First-principles data

Al4Si3O12 [C2/m] / r2SCAN / calculated band gap Eg 5.5 eV
LaNa2O6Tc [P21, #4] / r2SCAN / calculated band gap Eg 1.7 eV
Gd3Na2O20VW4 [I-4, #82] / HSE06 / calculated band gap Eg 4.9 eV
MgTe [F-43m] / HSE06 / calculated band gap Eg 3.3 eV; vs experiment: band gap 3.6 eV
Ba3MgS3Te2 [P63/m, #176] / HSE06 / calculated band gap Eg 0.9 eV
CaCuLiSn2Te4 [R3m, #160] / HSE06 / calculated band gap Eg 1.2 eV
Hg2O4W [P21/c, #14] / HSE06 / calculated band gap Eg 3.4 eV
MgSe [Cmcm, #63] / HSE06 / calculated band gap Eg 2.7 eV; vs experiment: MgSe (zinc blende, F-43m): band gap 4.05 eV (300 K)
ordered Cs0.5Li0.5BeI1.5Br0.5Cl [C2, #5] / GW (G0W0 from r2SCAN) / calculated band gap Eg 6.6 eV
B2Cu2KS6Y [P-3, #147] / HSE06 / calculated band gap Eg 3.0 eV
AsIZn2 [Pna21, #33] / r2SCAN+rVV10 / calculated band gap Eg 1.8 eV
AuO2Sc [R-3m, #166] / HSE06 / calculated band gap Eg 2.9 eV
C2MgMnN4 [R-3m, #166] / HSE06 / calculated band gap Eg 4.0 eV
AgCuS4Sb2 [P21/m, #11] / HSE06 with spin-orbit coupling / calculated band gap Eg 1.6 eV
AsSbSe3 [P21/c, #14] / HSE06 / calculated band gap Eg 1.7 eV
Al2Ga4P4S3 [Cmc21, #36] / r2SCANh / calculated band gap Eg 3.1 eV